First-principles data

r2SCAN+U fit to orders, Monte Carlo run on LiRuWO6 in P-42_1m, no. 113, transition: Néel finished: Néel temperature from energy mapping = 87 K
hybrid DFT (HSE06) run on MgVO2 in R-3m, no. 166 finished: net magnetization = 0.00 Bohr magnetons per atom
DFT (r2SCAN) run on Na2Li6PtO6 in R-3 finished: heat of formation = -1.70 eV atom⁻¹
DFT (r2SCAN) run on Be3Al2Si5C8 in P3m1, no. 156 finished: net magnetization = 0.00 Bohr magnetons per atom
DFT (r2SCAN) run on Mn3FeIr2 in I4_1md, no. 109 finished: calculated band gap = 0.00 eV
DFT (r2SCAN) run on Ag7ZrF15 in Cm, no. 8 finished: heat of formation = -1.87 eV atom⁻¹
DFT (r2SCAN) run on Li2RhH6 in Fm-3m, no. 225 finished: crystal density = 3.08 g cm⁻³, E_hull (compound itself excluded from the hull) = 227 meV per atom, cohesive energy (E_coh) = 2.64 eV atom⁻¹, D(EF) = 0.26 per eV per atom
DFT (r2SCAN) run on Li2EuAs2 in I4/mmm, no. 139 finished: net magnetization = 1.39 Bohr magnetons per atom
DFT (r2SCAN) run on CsGd2Pt7 in R-3m, no. 166 finished: average volume per atom = 24.9 Å^3/atom
DFT (r2SCAN) run on tetragonal sodium thiophosphate finished: calculated band gap = 2.68 eV [lab value: band gap = 4.05 eV (powder, UV-vis diffuse reflectance)]
DFT (r2SCAN) run on PuCm2O5 in R-3m, no. 166 finished: shear elastic modulus = 62 GPa, elastic modulus = 163 GPa
DFT (r2SCAN) run on tetragonal CsAuCl3 perovskite finished: electronic contribution to the dielectric constant from r2SCAN = 9.63
DFT (r2SCAN) run on La2AlMoO6 in P2_1/c, no. 14 finished: average volume per atom = 12.2 Å^3/atom
DFT (r2SCAN) run on EuLuAgS3 in C2/m, no. 12 finished: crystal density = 6.66 g cm⁻³, E_hull (compound itself excluded from the hull) = 32 meV per atom, cohesive energy (E_coh) = 4.87 eV atom⁻¹, D(EF) = 0.18 per eV per atom
DFT (r2SCAN) run on CsCd2ScTe4 in P3m1 finished: average volume per atom = 36.0 Å^3/atom
DFT-PBE run on NiSi3P4 in I-42m, no. 121 finished: heat of formation = -0.27 eV atom⁻¹
DFT (r2SCAN) run on TiReSi in P-62m finished: crystal density = 10.17 g cm⁻³, E_hull (compound itself excluded from the hull) = -225 meV per atom, cohesive energy (E_coh) = 6.42 eV atom⁻¹, D(EF) = 0.21 per eV per atom
r2SCAN+rVV10 run on TlLaHf2S6 in Pmn2_1, no. 31 finished: average volume per atom = 23.1 Å^3/atom
DFT (r2SCAN) run on Ba2ZnWO6 (barium zinc tungstate) in R-3m, no. 166 finished: heat of formation = -2.68 eV atom⁻¹
DFT-PBE run on LiCa2Pt in Fm-3m, no. 225 finished: average volume per atom = 23.2 Å^3/atom
hybrid DFT (HSE06) run on FeS (iron(II) sulfide) in P321, no. 150 finished: average volume per atom = 16.2 Å^3/atom [lab value: FeS (P-62c): volume = 15.08 Å³/atom (294 K, diffraction)]
r2SCAN+D4 run on NH2S2Cl3 in P1, no. 1 finished: crystal density = 1.83 g cm⁻³, E_hull (compound itself excluded from the hull) = 219 meV per atom
DFT (r2SCAN) run on UNTe in P4/nmm (remark: the magnetic order is undecided) finished: largest atom-resolved magnetic moment = 1.13 Bohr magnetons, saturation magnetisation μ_0M_s = 0.18 T, Fermi-level spin polarization magnitude = 98 %, FM stabilisation energy against the most favourable competing order = 3 meV per magnetic atom
DFT (r2SCAN) run on ZnFe2Te4 in I-42m, no. 121 finished: heat of formation = -0.14 eV atom⁻¹